PBEsol predicts that trigonal Al<sub>3</sub>Ag<sub>5</sub> in P3m1 (remark: doubtful) has a near-Fermi-level density of states (DOS, window half-width ≈ 0.2 eV) of 0.264 states/eV per atom. HSE06 predicts that 2H-AlCuO<sub>2</sub> (uniaxial [11-20] strain of +1.6%) has a lattice parameter c of 11.29 Å, a D<sub>calc</sub> of 5.040 g/cm3, an average nearest-neighbour interatomic distance of 1.874 Å, a shortest Cu–X distance (X in the first shell) of 1.866 Å, a maximum first-shell bond length around copper of 1.866 Å and an average lateral strain of -0.254 %. As measured, unstrained AlCuO2 (P63/mmc) has a = 2.858, c = 11.293 Å (diffraction). As measured, unstrained AlCuO2 (rhombohedral, R-3m) has a density of 5.104 g/cm³ (X-ray).